Simulation summary

At the r2SCAN meta-GGA level, 6H-silicon carbide ((0001)-plane biaxial strain: +1.6%) shows a strain energy of 9.832 meV atom⁻¹ and an average in-plane normal stress (+ tensile, − compressive) of 9.332 GPa.
At the HSE06 hybrid DFT level, cubic Ti3HfN4 (Pm-3m) (remark: doubtful: it includes the strain energy of another functional's geometry) shows a formation energy of -1.8 eV atom⁻¹.
According to r2SCAN meta-GGA, tetragonal Ga2Co (P4/mmm) ((110)-plane biaxial strain: -2%) has a lattice strain Δd/d0 of the (110) planes of 2.068 %.
At the GFN1-xTB (tight binding) level, tetragonal In3P2As (P-4m2) shows a V/N of 27 A^3/atom.
According to DFT-LDA, orthorhombic CuSn3O4 (Amm2) has a V/N of 16 A^3/atom.
At the GAM level, NiAs-type SnIr (under 1.5 GPa pressure) shows a softest optical mode frequency at q = 0 (negative if unstable) of 104.2 cm⁻¹.
At the HSE06 hybrid DFT level, monoclinic ZnMgCd4Se5Te (Cm) shows a smallest first-neighbour distance of selenium of 2.487 Å and a first-shell Se bond distance (max.) of 2.689 Å.
According to rVV10, trigonal PtTiS2Se2 (P3m1) (-3% strain along the [1-100] axis, no transverse cell relaxation) (remark: without LO-TO splitting) has a top zone-centre optical mode of 324 cm⁻¹.
At the HISS level, orthorhombic Zn3CdSTe3 (Amm2) shows a me* of 0.17 m0.
At the DFT (PBEsol) level, trigonal Ga4P2AsSb (P3m1) (+1% [1-100] uniaxial strain) (remark: without LO-TO splitting) shows a top zone-centre optical mode of 358 cm⁻¹.
At the HSE06 hybrid DFT level, scheelite-type sodium bismuth tungstate (I-4) shows a calculated VBM–CBM gap of 4.2 eV. In experiments on NaBiW2O8 (alloy, I41/a), the band gap is 3.47 eV (optical absorption).
According to DFT (PBEsol), rhombohedral BiNa2KBr6 (R3) has a me* of 1.26 m0.
At the DFT (PBEsol) level, trigonal MoWSi2C4 (P3m1) (+1% [0001] uniaxial strain) shows a near-Fermi-level density of states (DOS, window half-width ≈ 0.2 eV) of 0.408 states/eV per atom, a strain energy of 1.492 meV atom⁻¹ and an axial stress under uniaxial loading (tensile positive) of 4.142 GPa.
According to HSEsol, orthorhombic RhCoIr2Ba2B4 (C222) has a V/N of 17 A^3/atom.
According to SevenNet-l3i5 (machine-learned potential), trigonal SnMgS2 (P3m1) has a C44 of 8.62 GPa, a Voigt-Reuss-Hill Poisson ratio ν_VRH of 0.372, a polycrystalline P-wave velocity of 4.050 km/s, an aggregate shear-wave velocity VS of 1.826 km/s and a Debye characteristic temperature from elastic data of 208.8 K.
At the EAM (force field) level, orthorhombic AuPd3 (Pmm2) shows an energy relative to the Pm-3m phase of 7.10 meV atom⁻¹.
According to r2SCAN meta-GGA, Mg2GaPN4 (Pmn21) has a calculated VBM–CBM gap of 3.1 eV.
According to DFT (PBEsol), CaMgSbH (P4/nmm) has a C44 of 30.87 GPa, a Voigt-Reuss-Hill Poisson ratio ν_VRH of 0.225, a polycrystalline P-wave velocity of 4.590 km/s, an aggregate shear-wave velocity VS of 2.734 km/s and a Debye characteristic temperature from elastic data of 330.6 K.
At the r²SCAN+rVV10 level, wolframite-type nickel molybdate ((001)-plane biaxial strain: -2%) (remark: not the ground state) shows a V/N of 10 A^3/atom.
At the DFT (PBEsol) level, tetragonal Na2KCsTe2 (P4mm) ((110)-plane biaxial strain: +1.2%) shows a V/N of 38 A^3/atom.
At the DFT (PBEsol) level, tetragonal AlCuMg4 (I422) shows a near-Fermi-level density of states (DOS, window half-width ≈ 0.2 eV) of 0.394 states/eV per atom, a free-carrier plasma energy averaged over all directions of 6.478 eV, an in-plane Drude plasma frequency of 6.575 eV, a bare c-axis plasma frequency ωp,c of 6.277 eV, a ρ × λ (directional average) of 10.53 10⁻¹⁶ Ω m² and a (ρλ)_ab of 10.17 10⁻¹⁶ Ω m².
At the HISS level, tetragonal GaCoLa2Sb (P4/mmm) shows a near-Fermi-level density of states (DOS, window half-width ≈ 0.2 eV) of 0.419 states/eV per atom.
According to HSE06 hybrid DFT, tetragonal Ga2BaSb (P4mm) has a formation energy of -0.5 eV atom⁻¹.
At the MS-B86bl level, Ag2BC2 (I4/mmm) shows a V/N of 13 A^3/atom.